Computed values

Task: estimate the DFT (PBE) result for zinc-blende GaP (space group F-43m).
Answer: effective mass of electrons 0.32 m_e
Experimentally, it has an electron mass of 0.34 m_e (300 K, optical).

Q: What does DFT (PBE) give for tetragonal B3N2P (space group I-4m2)?
A: The effective mass of electrons is 0.43 m_e.

Q: What does rSCAN give for tetragonal TiSiC2 (space group P-4m2) (+2% biaxial strain in the (110) plane, other dimensions held)?
A: The effective mass of electrons is 0.52 m_e.

Task: estimate the LDA (VWN) result for w-AlN (+3% biaxial strain in the (0001) plane).
Answer: effective mass of electrons 0.29 m_e

Task: estimate the DFT (PBEsol) result for cubic Mg3ZnO4 (space group Pm-3m) (-1% biaxial strain in the (001) plane).
Answer: effective mass of electrons 0.28 m_e

Task: estimate the DFT (PBEsol) result for rock-salt CaO (space group Fm-3m).
Answer: effective mass of electrons 0.55 m_e
Experimentally, CaO (phase not stated) has an electron mass of 0.68 m_e (700 to 800 K, polaron, Hall mobility).

Q: What does r2SCAN meta-GGA give for tetragonal Li2CN2 (space group I4/mmm) (+3% biaxial strain in the (001) plane)?
A: The effective mass of electrons is 0.78 m_e.

Q: What does PBE+D4 give for cubic MgO (space group Fm-3m) (+1.5% shear strain between [001] and [110])?
A: The effective mass of electrons is 0.35 m_e.

Q: What does DFT (PBEsol) give for rhombohedral KNbO3 (space group R3m) (at 4 GPa)?
A: The effective mass of electrons is 0.55 m_e.

Q: What does WC give for elpasolite Cs2AgSbCl6 (+2.4% biaxial strain in the (111) plane)?
A: The effective mass of electrons is 0.36 m_e.

Q: What does rSCAN give for trigonal CdBeSSe (space group P3m1)?
A: The effective mass of electrons is 0.21 m_e.

Task: estimate the r2SCAN meta-GGA result for trigonal HgZn2S2Te (space group P3m1).
Answer: effective mass of electrons 0.09 m_e

Q: What does DFT-LDA give for rock-salt AgCl (at 6 GPa)?
A: The effective mass of electrons is 0.25 m_e.
Experiment gives AgCl (Fm-3m) at ambient pressure an electron mass of 0.43 m_e (polaron).

Task: estimate the r2SCAN+rVV10 result for trigonal In2AlP2As (space group P3m1).
Answer: effective mass of electrons 0.10 m_e

Task: estimate the DFT (PBEsol) result for InOF (space group R-3m).
Answer: effective mass of electrons 0.20 m_e

Task: estimate the DFT (PBEsol) result for tetragonal Zn2HgSeTe2 (space group I-4m2) (remark: doubtful: the gap is so narrow that the bands may be inverted).
Answer: effective mass of electrons 0.03 m_e

Task: estimate the r2SCAN+D3(BJ) result for rhombohedral GeC (space group R-3m) (+1% uniaxial strain along [1-100]) (remark: doubtful).
Answer: effective mass of electrons 0.30 m_e

Q: What does optB88-vdW give for tetragonal ScInN2 (space group P-4m2) (+1% biaxial strain in the (001) plane, other dimensions held)?
A: The effective mass of electrons is 0.27 m_e.

Task: estimate the DFT-LDA result for Rb3TaO8 (space group I-42m).
Answer: effective mass of electrons 1.32 m_e

Task: estimate the WC result for wurtzite ZnO (space group P63mc) (+1.6% biaxial strain in the (0001) plane, other dimensions held).
Answer: effective mass of electrons 0.14 m_e
As measured, unstrained ZnO (wurtzite, P63mc) has an electron mass of 0.24 m_e.

Q: What does DFT-LDA give for cadmium thiogallate (CdGa2S4) (at 1.5 GPa)?
A: The effective mass of electrons is 0.21 m_e.
In the lab, CdGa2S4 (I-4) at ambient pressure shows an electron mass of 0.21 m_e (single crystal, along c, 10 K, analysis of measured exciton spectra).

Q: What does DFT-LDA give for hexagonal CdS (space group P63mc) (on the lattice of CdSe)?
A: The effective mass of electrons is 0.09 m_e.
As measured, unstrained CdS (P63mc) has an electron mass of 0.21 m_e (average weighted mass).

Q: What does DFT (PBEsol) give for rhombohedral GaAlN2 (space group R3m)?
A: The effective mass of electrons is 0.22 m_e.

Task: estimate the DFT (PBE) result for cubic NaH (space group Fm-3m).
Answer: effective mass of electrons 0.48 m_e

Q: What does PBE+D3 give for rhombohedral AgNO3 (space group R-3c) (remark: doubtful)?
A: The effective mass of electrons is 3.29 m_e.

Q: What does DFT (PBE) give for Na4H3Cl (space group Pm-3m)?
A: The effective mass of electrons is 0.49 m_e.

Q: What does DFT (PBEsol) give for rhombohedral KYSe2 (space group R-3m)?
A: The effective mass of electrons is 0.51 m_e.

Task: estimate the r2SCAN meta-GGA result for tetragonal GeO2.
Answer: effective mass of electrons 0.26 m_e

Q: What does r2SCAN meta-GGA give for rhombohedral InAlO3 (space group R3m) (+2.4% biaxial strain in the (0001) plane, other dimensions held)?
A: The effective mass of electrons is 0.27 m_e.

Task: estimate the PW91 result for zinc-blende CdTe (space group F-43m) (+1.5% biaxial strain in the (001) plane).
Answer: effective mass of electrons 0.06 m_e
When unstrained CdTe (zincblende, F-43m) is measured, the electron mass is 0.1 m_e.

Q: What does DFT (PBEsol) give for cubic BeWO4 (space group F-43m)?
A: The effective mass of electrons is 2.92 m_e.

Q: What does DFT (PBEsol) give for trigonal ZnMg2N2 (space group P-3m1)?
A: The effective mass of electrons is 0.11 m_e.